Cr1 Ni7 (space group #123) by MEAM (force field) -> lowest optical phonon at the zone centre (negative if imaginary) 155.9 cm⁻¹
Fe1 Ni3 Pt1 (space group #63), using the FeCoNi3 cell parameters by SOGGA -> magnetic moment 0.94 μB per atom
Cu2 Mg1 S4 Sn1 (space group #111) by PET-OMAD-S (machine-learned potential) -> formation energy -0.63 eV per atom
Co2 Hf1 Zn2 Zr1 (space group #38) by PET-OMat-S (machine-learned potential) -> bulk modulus 138 GPa
Fe4 Pd1 Pt3 (space group #12) by EAM (force field) -> shear modulus (Hill average) 57.73 GPa, Young's modulus (Hill average) 158.4 GPa, Poisson's ratio (Hill average) 0.372, longitudinal speed of sound in a polycrystal 4.387 km/s, transverse speed of sound in a polycrystal 1.981 km/s, elastic Debye temperature 283.5 K
In3 Ru1 (space group #136), +1.5% isotropic strain within the (110) plane by B3PW91 -> computed smallest direct gap 1.396 eV
O6 Sb1 Sr1 V1 (space group #2), P-1 atomic arrangement with 67% mixed pairs by PET-OMat-S (machine-learned potential) -> transverse speed of sound in a polycrystal 3.091 km/s, elastic Debye temperature 420.8 K
Hf1 Pt1 S4 (space group #12) by GAM (remark: doubtful) -> hole mass (harmonic mean over directions) 1.049 m_e
Co7 Cr1 (space group #123), +3% isotropic strain within the (001) plane by PBEsol (remark: doubtful) -> volume 10.6 Å³ per atom
Mo1 Se4 Ti1 (space group #12) by rev-vdW-DF2 -> formation energy -0.78 eV per atom
rock-salt TaC (space group Fm-3m), -3.6% biaxial strain in the (111) plane by HSE12 -> computed band gap 0.00 eV
Be2 Hf1 (space group #191), +0.75% strain applied along the [11-20] axis by PET-MAD-S 1.6 (machine-learned potential) -> volume 13.2 Å³ per atom
cubic potassium hexachlorotellurate(IV) by LDA -> volume 25.7 Å³ per atom; vs experiment: volume 28.96 Å³/atom (diffraction)
Al1 Pb1 Y4 Zn4 (space group #83) by r²SCAN -> lattice constant a 7.062 Å, lattice constant c 4.489 Å, density 6.314 g/cm³, mean distance to the nearest neighbour 2.761 Å, shortest distance from Zn to its first shell of neighbours 2.484 Å, longest distance from Zn to its first shell of neighbours 3.169 Å
niobium hemicarbide (space group #164) by r2SCAN+D3(BJ)-ATM -> formation energy -0.62 eV per atom; vs experiment: Nb2C (phase not stated): formation enthalpy -45.4 kcal/mol (298 K)
Zr3TiCo4Ge4 (space group Pm), +1.6% uniaxial strain along [100] by MS1 -> density of states within about 0.4 eV of the Fermi level 0.656 states/eV per atom
Cr4 Ga1 Tl1 (space group #129) by r2SCAN+rVV10 (remark: doubtful: it includes the strain energy of another functional's geometry) -> formation energy 0.30 eV per atom
Ta2WGe2 (space group P4/mbm) by r²SCAN -> volume 16.0 Å³ per atom
Co5 Pb1 (space group #65) by MACE-MPA-0 (machine-learned potential) (remark: without LO-TO splitting) -> highest zone-center phonon 215 cm⁻¹
Al1 La2 Lu1 O6 (space group #6), +1% strain applied along the [001] axis by PBEsol -> energy relative to the unstrained cell -0.011 meV/atom, uniaxial stress, positive in tension 0.087 GPa
chromium diarsenide (space group #34) by mBJ -> largest spin moment on one atom 2.361 μB
S1 Se1 Sn1 Zn1 (space group #156), +3% isotropic strain within the (0001) plane by TASK (remark: doubtful) -> electron effective mass 0.21 electron masses
Hf2 S2 Se1 Te1 (space group #8), under 4 GPa pressure by rev-vdW-DF2 -> density of states within about 0.2 eV of the Fermi level 0.127 states/eV per atom
Al2Te3 (space group Imm2) by GLLB-SC (remark: doubtful) -> electron effective mass 0.36 electron masses